First-principles data

Task: estimate the r²SCAN result for Pt2NiAl3 [P-4m2, tetragonal].
Answer: length of lattice vector a 4.071 angstrom, cell length c 5.957 angstrom, mass per unit volume 8.913 g/cm3 and mean distance to the closest neighbouring atom 2.520 angstrom

Task: estimate the HSE06+D3 result for RuN3O3Br [P6_3mc, hexagonal].
Answer: mass per unit volume 2.936 g/cm3, mean distance to the closest neighbouring atom 1.404 angstrom, length of lattice vector a 7.354 angstrom, cell length c 6.546 angstrom and mean Ru-site bond distance (CN = 3) 1.787 angstrom

Q: What does PET-OMat-S (machine-learned potential) give for Rh3Ni3Ru2Al8 [P4/mmm, tetragonal]?
A: The volume is 13.0 Å^3/atom.

Q: What does WC give for ReRu3 [P6_3/mmc, hexagonal] (remark: doubtful)?
A: The electronic DOS in a window of about ±0.2 eV centered on the Fermi energy is 0.681 states/eV per atom.

Q: What does BEEF-vdW give for Cr3WTi2C6 [C2/m, monoclinic] (uniaxial strain ε = -3% along [010])?
A: The net spin moment is 0.37 Bohr magnetons per atom.

Q: What does r2SCAN+D3(BJ) give for C12H4Cl4S4 [P2_1/c, monoclinic]?
A: The length of lattice vector a is 4.168 angstrom, the length of lattice vector b is 13.91 angstrom, the cell length c is 12.15 angstrom, the mass per unit volume is 1.976 g/cm3, the mean distance to the closest neighbouring atom is 1.408 angstrom and the β (conventional cell) is 94.25 deg.
When C12H4Cl4S4 (P21/c) is measured, a = 4.289, b = 13.968, c = 11.991 Å (single crystal, 123.1 K, single-crystal X-ray diffraction, on the paper's own axes).

Q: What does r2SCAN+D3(BJ) give for Sc3TeS2 [P-3m1, trigonal] (-2.25% isotropic strain within the (0001) plane)?
A: The volume is 21.7 Å^3/atom.

Q: What does PBEsol give for CaMgSn2Al [I-4m2, tetragonal]?
A: The volume is 25.3 Å^3/atom.

Task: estimate the HSE06 result for Si2H2Cl4 [P2_1/c, monoclinic].
Answer: calculated E_gap 5.79 eV

Q: What does HSE06 give for Ca5MgTe5S [Cm, monoclinic] (+1.5% isotropic strain within the (100) plane)?
A: The distance from calcium to the furthest atom in its first coordination sphere is 3.344 angstrom and the ε_⊥ (normal to the (100) plane) is -1.066 %.

Q: What does rSCAN give for MgBe3Se4 [P-43m, cubic] (-3% isotropic strain within the (001) plane)?
A: The harmonic mean of the directional hole effective masses is 0.451 m0, the strain energy is 12.97 meV per atom and the average in-plane stress (tensile positive) is -3.682 GPa.

Task: estimate the r²SCAN result for SrCaTi4O10 [P1, triclinic] (-3% isotropic strain within the (100) plane).
Answer: calculated E_gap 3.29 eV

Task: estimate the AM05 result for BaTiSe3 [P4mm, tetragonal].
Answer: formation energy from the elements -1.53 eV/atom

Q: What does LDA+U give for FeOI [P2/c, monoclinic]?
A: The net spin moment is 0.00 Bohr magnetons per atom.

Task: estimate the rev-vdW-DF2 result for Ga2AlAsN2 [C222_1, orthorhombic] (remark: doubtful).
Answer: harmonic mean of the directional hole effective masses 0.256 m0

Task: estimate the r²SCAN result for ScInAlN3 [P3m1].
Answer: volume 13.5 Å^3/atom

Task: estimate the M05 result for 15R-SiC [R3m, rhombohedral] (uniaxial strain ε = +1.6% along [1-100]).
Answer: calculated E_gap 3.54 eV
In the lab, unstrained SiC (15R, R3m) shows a band gap of 3.0 eV (indirect).

Q: What does PBEsol+DMFT give for V3Se4 [P-1] (+2.25% uniaxial strain along [100], other dimensions held)?
A: The maximum PM-phase persistent d-shell moment is 2.220 μ_B and the largest instantaneous d-electron local moment is 2.619 μ_B.

Q: What does PET-OMat-S (machine-learned potential) give for tetragonal U3Si ((100) in-plane biaxial strain of +2.4%, no out-of-plane cell relaxation)?
A: The strain energy is 21.38 meV per atom and the average in-plane stress (tensile positive) is 6.924 GPa.

Q: What does LDA give for CsCl-type AlFe?
A: The net spin moment is 0.32 Bohr magnetons per atom.

Task: estimate the r²SCAN result for TaCuAl [Imma, orthorhombic].
Answer: formation energy from the elements -0.32 eV/atom

Task: estimate the r²SCAN result for Mn7Ni [Pmmm, orthorhombic] (remark: doubtful).
Answer: net spin moment 0.33 Bohr magnetons per atom

Q: What does MACE-MPA-0 (machine-learned potential) give for Mg2Zn3O5 [Imm2, orthorhombic]?
A: The frequency of the lowest Γ-point optical mode (negative values denote imaginary frequencies) is 82.78 cm⁻¹.

Q: What does HSE06 give for Sr4CrFeO6 [C2/m, monoclinic] (+1.6% uniaxial deformation along [001], cell otherwise fixed)?
A: The calculated minimum vertical band gap is 1.860 eV and the highest spin magnetic moment among all atomic sites is 3.604 μ_B.

Task: estimate the Stillinger-Weber (force field) result for Cd3Zn3S2Te4 [Pm, monoclinic].
Answer: bulk modulus B 60 GPa

Task: estimate the PBEsol result for RuNi2Pt2Pd [I-4m2, tetragonal].
Answer: electronic DOS in a window of about ±0.4 eV centered on the Fermi energy 1.486 states/eV per atom, spin polarisation of the electronic states near the Fermi level -8.55 % and highest spin magnetic moment among all atomic sites 0.316 μ_B

Task: estimate the GW (G0W0@HSE06) result for Li2BaPH [Cmcm].
Answer: calculated E_gap 2.44 eV

Q: What does HSE06 give for Y4LuP5 [I4/m, tetragonal]?
A: The calculated E_gap is 0.00 eV.

Q: What does MACE-MPA-0+D3(BJ) (machine-learned potential) give for CaMgPH [R-3m, rhombohedral]?
A: The bulk modulus B is 53 GPa.

Task: estimate the r²SCAN result for AuSn4Sb [R-3m].
Answer: volume 28.2 Å^3/atom

Task: estimate the HSE06 result for Hf3Ta3GeSi2 [P-62m] (remark: without LO-TO splitting).
Answer: highest phonon wavenumber at q = 0 (without LO–TO splitting) 350 cm⁻¹

Task: estimate the HSE06 result for CaCu2O3 [Pmmn].
Answer: calculated E_gap 0.00 eV